| Formula | Space group | Method | Remark | ΔHf [eV per atom] | measured |
|---|---|---|---|---|---|
| Sr4Sb2O | I4mm | DFT (PBEsol) | - | -1.62 | - |
| RbNaCuP | P2_1/m, No. 11 | r2SCAN meta-GGA | - | -0.41 | - |
| SrNiGa6 | P4/mmm, No. 123 | DFT-LDA | - | -0.43 | - |
| LaOs2Hg2C | P4/mmm, No. 123 | PET-OMAD-S (machine-learned potential) | - | 0.08 | - |
| Hf3ZrS7Se | P3m1, No. 156 | DFT-LDA | doubtful: it includes the strain energy of another functional's geometry | -1.65 | - |
| Ag2CuNTe4 | P-42c, No. 112 | HSE06 hybrid DFT | doubtful: it includes the strain energy of another functional's geometry | 0.32 | - |
| Pb2MnWO6 (lead manganese tungstate) | P2_1/c, No. 14 | HSE06 hybrid DFT | not the ground state | -1.69 | - |
| AgPS2 | P4mm, No. 99 | RPA@r2SCAN | - | -0.08 | - |
| BaHfPb2O6 | F-43m, No. 216 | AM05 | - | -2.03 | - |
| Cr4Mo | R-3m, No. 166 | r2SCAN meta-GGA | doubtful: the reference from which the result counts may be unsound | 0.27 | - |
| FePt (iron platinum) | Amm2, No. 38 | PET-OMat-S (machine-learned potential) | - | -0.15 | FePt (P4/mmm): formation enthalpy = -46 kJ/mol (high-temperature direct synthesis calorimetry) |
| Fe3TlCd2 | P4/mmm | SevenNet-l3i5 (machine-learned potential) | - | 0.48 | - |
| RbAgF6 | R-3m, No. 166 | DFT-LDA | doubtful: it includes the strain energy of another functional's geometry | -1.54 | - |
| Sc3HfAg4 | P4/mmm, No. 123 | vdW-DF | - | -0.18 | - |
| Pd8AgAu | P2/m | HSE06 hybrid DFT | doubtful: it includes the strain energy of another functional's geometry | -0.03 | - |
| Na3Ba3Sb2Bi | P-62m, No. 189 | optB88-vdW | - | -0.99 | - |
| BaRhPO6 | P-31c, No. 163 | vdW-DF-C09 | doubtful: it includes the strain energy of another functional's geometry | -1.95 | - |
| Be8Ta3Ti | Fmmm, No. 69 | PET-OMat-S (machine-learned potential) | - | -0.21 | - |
| BaIr2B2 | I4/mmm, No. 139 | DFT (PBEsol) | - | -0.47 | - |
| Zn2Pb3SnS6 | P3m1, No. 156 | r2SCAN meta-GGA | doubtful: it includes the strain energy of another functional's geometry | -0.56 | - |
| Sr2Ti2Bi2OF2 | I4/mmm, No. 139 | DFT-LDA | doubtful: it includes the strain energy of another functional's geometry | -2.34 | - |
| CaPO3 | R-3, No. 148 | SevenNet-l3i5+D3(BJ) (machine-learned potential) | - | -2.12 | - |
| MnSb4 | Fmmm | r2SCAN meta-GGA | - | 0.06 | - |
| CsNaI2O6 | Pm, No. 6 | r2SCAN meta-GGA | - | -1.04 | - |